compound, space group, system, experiment, method, remark, volume [Å³ per atom]
NaLi2Sb, Fm-3m, -, -, DFT (PBEsol), -, 19.4
PbSnPt2Mg4Sr2, Amm2, -, -, optB88-vdW, -, 25.5
NiSrF6, R-3, -, NiSrF6 (R-3m): volume 12.02 Å³/atom (diffraction), r2SCAN meta-GGA, -, 13.4
ordered Ga0.5Al0.5P0.25As0.75, Fmm2, -, -, DFT (PBEsol), -, 22.1
Al2Ga2Zn4CaLi, C222, -, -, r²SCAN+D3(BJ), -, 17.8
SrGe3Si, I4mm, -, -, MS-PBEl, -, 22.2
AgLiO, F-43m, -, -, DFT (PBEsol), -, 12.5
Rb2CdCl2Br2, I4/mmm, -, -, SOGGA, -, 32.3
Zr3NbC4, Pmmm, -, -, r2SCAN meta-GGA, -, 12.6
ordered Cs0.5Rb0.5H2P, Pm, -, -, DFT-LDA, -, 22.0
Ag3CsSe2, P-3m1, -, Ag3CsSe2 (C2/m): volume 26.02 Å³/atom (diffraction), PET-MAD-S 1.6 (machine-learned potential), doubtful: it relaxed to a cell whose proportions differ from the given one's by over 8%, 32.8
BFCl2, Cmcm, at 1.5 GPa, -, PET-OMat-S+D3(BJ) (machine-learned potential), -, 19.6
InCdAsS, R3m, -0.75% axial strain in the [0001] direction, -, r2SCAN meta-GGA, -, 27.0
TaLaO4, I41/a, -, TaLaO4 (Cmc21): volume 13.70 Å³/atom (diffraction), DFT (PBEsol), -, 13.8
AgV3, Cmmm, -, -, PET-OMAD-S (machine-learned potential), -, 13.9
Rh2MgO6, P-31m, -, -, r2SCAN meta-GGA, -, 10.6
RuCoYP2, F222, -, -, r²SCAN+rVV10, -, 14.4
RuMoNb, P4/nmm, -, -, HSE06 hybrid DFT, -, 15.7
Ca2Au, Cmce, +0.5% uniaxial strain along [100], -, HSE06 hybrid DFT, -, 34.6
ordered Sn0.375Si0.625, Cm, -, -, GFN1-xTB (tight binding), -, 25.5
BiAcRb2S4, P2/m, at p = 4 GPa, -, DFT (PBEsol), -, 27.5
Mg2NiO3, Immm, -1% uniaxial strain along [100], -, r2SCAN meta-GGA, -, 9.1
NaGaO2, I-42d, -, NaGaO2 (Pna21): volume 13.12 Å³/atom (diffraction), PET-OMat-S (machine-learned potential), -, 13.5
ordered In0.75Ga0.25Sb, Pm, -, -, DFT (PBEsol), -, 33.0